According to PBE, B substituting for C (next to 3 Si and 1 Sn) in SnSiC2 in No. 186 (site fraction 1/16) has a lattice constant a of 3.348 Å, a lattice constant c of 11.11 Å, a mean distance from the doped site to its 4 nearest neighbours of 2.085 Å and a change in volume per atom of 1.029 %. At the HSE03 level, a MgZnHgTe3(100) slab in No. 44 (thickness t = 11.2 Å) shows a computed smallest direct gap of 1.796 eV. According to r2SCAN, P substituting for C (site 1 of 2) in HfTa2C3 in C2/m (1 in 15) has a density of states within about 0.4 eV of the Fermi level of 0.268 states/eV per atom. According to r2SCAN, neutral antisite Al on the In sublattice (site 2 of 2) in In2AlGaS6 in No. 146 (30-atom simulation cell) has a computed widest gap near the Fermi level of 1.551 eV and a computed gap between filled and empty levels of 1.551 eV. At the LDA level, a neutral vacancy on the N sublattice (site 3 of 4) in AlB3N4 in No. 6 (32-atom simulation cell) shows a net spin moment of the cell of 1 μB and a largest spin moment on one atom of 0.288 μB. According to PBE, the (11-20) surface of Al2PAs in P3m1 (9.9 Å film) has a mean distance to the nearest neighbour of 2.383 Å, a distance between the film's outermost nuclei of 8.515 Å and a shortest distance between two atoms of 2.317 Å. According to PBEsol, Sn substituting for Al (next to 9 Al and 4 Rh) in RhCuAl6 in No. 123 (site fraction 1/24) has a lattice constant a of 2.817 Å, a lattice constant c of 15.29 Å, a mean distance from the doped site to its 13 nearest neighbours of 2.871 Å and a change in volume per atom of 1.452 %. At the PBEsol level, the (010) surface of MgV2O6 in C2/m (5.2 Å film) shows an electron affinity of 5.17 eV. At the MACE-MPA-0 (machine-learned potential) level, HfSnPt2S8 in C2/m (remark: doubtful: it includes the strain energy of another functional's geometry) shows a formation energy of -0.58 eV per atom. At the PBEsol level, a bcc Fe(111) slab in No. 229 (thickness t = 9.8 Å) shows a net magnetic moment of 2.42 μB per atom. At the PW91 level, Pt3PdBi8 in R-3 shows a density of states within about 0.4 eV of the Fermi level of 0.435 states/eV per atom. At the LDA level, a sheet of Sb2Se2Te in No. 166 (2 ML) shows an ionization potential of 5.37 eV. At the rigid-ion Morse (force field) level, a LiScO2(001) slab in No. 92 (thickness t = 6.6 Å) shows a surface energy of 1.32 J/m². According to PET-MAD-S 1.6 (machine-learned potential), the (11-20) surface of CaGa2Sb2 in R-3m (4.4 Å film) has a surface energy of 0.61 J/m². At the HSE06@PBE level, a sheet of SnSSe in No. 6 (2 ML) shows an electron affinity of 5.06 eV. At the PBEsol level, AlGa3O6 in Cm shows a highest zone-centre vibration of the computed cell of 753.5 cm⁻¹ and an energy of mixing from Ga2O3 and Al2O3 in the C2/m structure of -3.468 meV/atom. Measurements on CaMnSi (P4/nmm) find a = 4.172, c = 7.121 Å (powder, neutron diffraction at low temperature). At the PBEsol level, CaMnSi in No. 129 shows a lattice constant a of 3.892 Å and a lattice constant c of 7.575 Å. At the r2SCAN level, a TiCd(100) slab in No. 129 (thickness t = 5.7 Å) shows a work function of 3.69 eV. As measured, bulk CdO (Fm-3m) has an optical gap of 2.5 eV (direct). According to LDA, a CdO(110) slab in No. 216 (thickness t = 10.7 Å) has a computed band gap of 0.40 eV. As measured, ZnO (P63mc) has an electron affinity of 4.35 eV (approximate). According to BLYP+D3, the (110) surface of rock-salt ZnO in Fm-3m (6.1 Å film) has an electron affinity of 4.75 eV. According to optB88-vdW, Re3WS4Se4 in No. 187 has a net magnetic moment of 0.00 μB per atom. At the PBEsol level, Ga substituting for Si (4-fold site) in CoNiSi4 in No. 166 (site fraction 1/16) shows a lattice constant a of 3.783 Å, a lattice constant c of 18.55 Å, a mean distance from the doped site to its 4 nearest neighbours of 2.368 Å and a change in volume per atom of 0.896 %. Experimentally, ZnS (phase not stated) has an ionisation energy of 7.5 eV. At the PBE+D3 level, a wurtzite ZnS(11-20) slab in No. 186 (thickness t = 5.7 Å) shows an ionization potential of 6.25 eV. At the PBE level, LiSbSeS in No. 9 (remark: doubtful: it includes the strain energy of another functional's geometry) shows a formation energy of -0.65 eV per atom.